Computed values

Compound, Symmetry, System, Method, Mean atomic volume [Å^3/atom], expt.
CaTb2FeO5, "I4/mcm, tetragonal", -, PBE+U, 13.3, -
AgInNF, "P3m1, trigonal", -, optB88-vdW, 18.6, -
TiNiSi4, P4/mmm, -, LDA, 14.1, -
CdI2-type hafnium ditelluride, -, -, optB88-vdW, 31.3, -
Cu2InGaO4, "C2/m, monoclinic", uniaxial [001] strain of +1%, PET-OMAD-S (machine-learned potential), 12.3, -
Ag2CoAl, "P3m1, trigonal", 2.5 GPa, EAM (force field), 15.2, -
HfSSe, "P63mc, hexagonal", 1 GPa, r2SCAN+D3(BJ), 22.9, -
Ti4CrAs, "P4/mcc, tetragonal", -, PBE, 16.3, -
SrMgHfTiO6, F-43m, at 8 GPa, PBE, 12.2, -
NbMo2ReS8, "P-6m2, hexagonal", "(0001) biaxial strain, ε = -1.5%", PBE+D3(BJ), 17.1, -
Ba2ZrTiSe6, P-3m1, -, PBEsol, 26.1, -
lithium aluminate, "I41/amd, tetragonal", -, PBEsol, 7.8, "LiAlO2 (P41212): volume 10.43 Å³/atom (345 K, diffraction)"
Ta2Co, I4/mcm, -, SevenNet-0 (machine-learned potential), 15.6, volume 15.49 Å³/atom (diffraction)
W3MoSe8, "P-6m2, hexagonal", "(0001) biaxial strain, ε = -2%", GFN1-xTB (tight binding), 18.4, -
Ce2Al2GeSi, Imm2, -1% uniaxial strain along [001], PBE, 21.9, -
hexagonal titanium diboride, -, "(11-20) biaxial strain, ε = -2%", SevenNet-0 (machine-learned potential), 8.4, unstrained TiB2 (P6/mmm): volume 8.55 Å³/atom (diffraction)
gamma-SnF2, P41212, -, PBEsol, 17.4, SnF2 (P212121): volume 18.11 Å³/atom (diffraction)
VTiCN, "P4/mmm, tetragonal", -, LDA, 8.9, -
Ge11C, "Cm, monoclinic", -, r²SCAN, 20.8, -
FeNbTe4, "P2/m, monoclinic", -, rev-vdW-DF2, 25.4, -
BiSb3Te6, "Cm, monoclinic", "(100) biaxial strain, ε = +1%", PBE+D3(BJ), 31.6, -
BaHgBi, P63/mmc, at 1 GPa, PBEsol, 32.8, -
SnSrHfTiO6, "Pmm2, orthorhombic", -, PW91, 13.7, -
lithium tantalate, "Cmcm, orthorhombic", "(100) biaxial strain, ε = -3%", optB88-vdW, 13.6, "unstrained LiTaO3 (R3c): volume 10.57 Å³/atom (293 K, diffraction)"